Computed values

DFT-r2SCAN predicts that NaCuH2Se2 (C2) (remark: doubtful: it relaxed to a cell whose proportions differ from the given one's by over 8%) has a formation energy of -0.3 eV/atom.
DFT (LDA) gives Li2InCl5 (I4/m) a mean electron effective mass of 0.87 m_e.
DFT-r2SCAN gives a 2D slab of tantalum diselenide (biaxial strain ε∥ = +1%) a density of states within about 0.2 eV of the Fermi level of 0.787 states/eV per atom, an energy relative to the unstrained cell of 3.020 meV/atom and a mean in-plane stress, positive in tension of 1.385 N/m.
SevenNet-0 (machine-learned potential) gives RuNi3Si8 (Cmmm) a shear modulus (Hill average) of 14.78 GPa, a Young's modulus (Hill average) of 42.81 GPa, a Poisson's ratio (Hill average) of 0.449, a longitudinal speed of sound in a polycrystal of 5.604 km/s, a transverse speed of sound in a polycrystal of 1.713 km/s and an elastic Debye temperature of 242.3 K.
SevenNet-0+D3(BJ) (machine-learned potential) gives MoSeTe (R3m) a shear modulus (Hill average) of 18.52 GPa, a Young's modulus (Hill average) of 49.76 GPa, an elastic constant C11 of 115.4 GPa, an elastic constant C12 of 68.00 GPa, an elastic constant C13 of 21.34 GPa and an elastic constant C33 of 65.72 GPa.
SevenNet-l3i5 (machine-learned potential) predicts that GaAl5As6 (P3m1) has a volume of 24 Å³/atom.
DFT-PBE predicts that Pb3ZrF10 (Pmmm) has a volume of 15 Å³/atom. In experiments on Pb3ZrF10 (Cmcm), the volume is 14.49 Å³/atom (diffraction).
DFT-PBEsol gives Hg5Se4Te (I-4m2) (ε_[001] = -2%, uniaxial) an energy relative to the unstrained cell of 0.768 meV/atom and a uniaxial stress, positive in tension of -0.393 GPa.
DFT (LDA) predicts that SnSi2CGe2 (P3m1) (at 4 GPa) has a volume of 17 Å³/atom.
DFT-PBEsol gives TaNb2CN2 (P3m1) (+1% biaxial strain in the (0001) plane) a density of states within about 0.2 eV of the Fermi level of 0.407 states/eV per atom, an energy relative to the unstrained cell of 4.772 meV/atom and a mean in-plane stress, positive in tension of 7.162 GPa.
DFT-r2SCAN gives Cu2Sc3GaO8 (R-3m) (-1.5% (11-20) biaxial strain) a largest spin moment on one atom of 0.680 μB, an energy relative to the unstrained cell of 4.461 meV/atom and a mean in-plane stress, positive in tension of -4.103 GPa.
DFT-PBEsol gives Li3BiS3 (R3c) a static dielectric constant of 13.
DFT-PBE predicts that ScGa3Al2P6 (P3m1) has a hole mass (harmonic mean over directions) of 0.391 m_e.
GFN1-xTB (tight binding) gives SnGe (R3m) (-1.6% biaxial strain in the (0001) plane) a volume of 28 Å³/atom.
DFT-PBEsol predicts that In2GaAlAs3P (Cm) (+1.2% (001) biaxial strain) has a longest distance from P to its first shell of neighbours of 2.558 Å and a strain normal to the (001) plane of -1.024 %.
PBE0 gives TaNbO5 (Pm) (-0.75% uniaxial strain along [100]) a calculated smallest direct gap of 4.328 eV.